1. rock-salt CrN (space group Fm-3m, cubic): r²SCAN (remark: not the ground state) near-Fermi-level density of states (DOS, window half-width ≈ 0.4 eV) 0.475 states/eV per atom, electron spin polarization in an energy window around EF 84.38 %, largest atomic spin magnetic moment 2.634 Bohr magnetons; vs measured: ordered moment = 2.4 μB (for Cr, in the orthorhombic phase below the Néel point, by neutron diffraction)
2. TiCo (space group Pm-3m), Rh substituting for Co, 1 in 16: GGA-PBEsol near-Fermi-level density of states (DOS, window half-width ≈ 0.4 eV) 1.129 states/eV per atom, electron spin polarization in an energy window around EF 12.12 %, total magnetic moment per cell 11.41 Bohr magnetons, largest atomic spin magnetic moment 0.841 Bohr magnetons
3. trigonal ClSe13Y21 (space group P3, trigonal): mBEEF near-Fermi-level density of states (DOS, window half-width ≈ 0.4 eV) 0.662 states/eV per atom
4. orthorhombic La3Pd intermetallic (space group Cmcm, orthorhombic), (110) face, d_slab = 3.7 Å: HSE near-Fermi-level density of states (DOS, window half-width ≈ 0.4 eV) 1.455 states/eV per atom